Simulation summary

Sn2CdZnP3As (P1, no. 1) | HSE06 (remark: without LO-TO splitting) | highest-frequency Γ mode without LO–TO splitting: 349 cm⁻¹
Cd5S4Se (R3m, no. 160), at a pressure of 6 GPa | PBEsol (remark: without LO-TO splitting) | highest-frequency Γ mode without LO–TO splitting: 328 cm⁻¹
Gd3Te2Se (P-3m1, no. 164) | PBEsol (remark: not the ground state; without LO-TO splitting) | highest-frequency Γ mode without LO–TO splitting: 182 cm⁻¹
magnesium titanate (Cmc21, no. 36) | rigid-ion Morse (force field) (remark: without LO-TO splitting) | highest-frequency Γ mode without LO–TO splitting: 837 cm⁻¹; vs expt.: MgTiO3 (R-3): highest zone-centre phonon 714 cm⁻¹ (powder, 293 K, Raman spectroscopy)
Sn4CuPd2 (R-3m, no. 166), (10-10) biaxial strain, ε = -0.8% | r2SCAN (remark: without LO-TO splitting) | highest-frequency Γ mode without LO–TO splitting: 222 cm⁻¹
Ru2WNbTa2 (Cmmm, no. 65), at a pressure of 5 GPa | MACE-MPA-0 (machine-learned potential) (remark: without LO-TO splitting) | highest-frequency Γ mode without LO–TO splitting: 216 cm⁻¹
GaInSSe (P63mc, no. 186), sheared by +0.75% between the [1-100] and [0001] axes | rVV10 (remark: without LO-TO splitting) | highest-frequency Γ mode without LO–TO splitting: 286 cm⁻¹
CdNaKSe2 (I-4m2, no. 119) | r2SCAN+D3(BJ) (remark: without LO-TO splitting) | highest-frequency Γ mode without LO–TO splitting: 254 cm⁻¹